Crystal & Space group & System & Theory & Remark & Result & lab value \\
\hline
WMo$_2$Se$_2$Te$_4$ & P3m1 & point defect P$_\text{Te}$ (site 2 of 4), 1 out of 28 & r²SCAN+rVV10 & - & ΔE$_{sub}$ 0.51 eV & - \\
K2NiBr5 & I4mm & neutral K interstitial, 32-atom cell & r²SCAN0 & - & calculated widest DOS gap near the Fermi level E$_F$ 1.637 eV; calculated occupied-unoccupied gap 0.430 eV; net spin magnetisation per cell 5 μB; maximum spin magnetic moment on a single atom 1.621 μB & - \\
InTe & R$\bar{3}$m & sheet, 2 monolayers & HSEsol & - & calculated band gap 1.52 eV & InTe (P63/mmc): band gap 2.1 eV (film, 1 layer, scanning tunnelling spectroscopy) \\
Hf$_3$Zn$_3$N & Fd$\bar{3}$m & point defect Pt$_\text{Zn}$ (6-fold site), 1 out of 12 & r²SCAN+D3(BJ) & doubtful: it includes the strain energy of another functional's geometry & ΔE$_{sub}$ -1.71 eV & - \\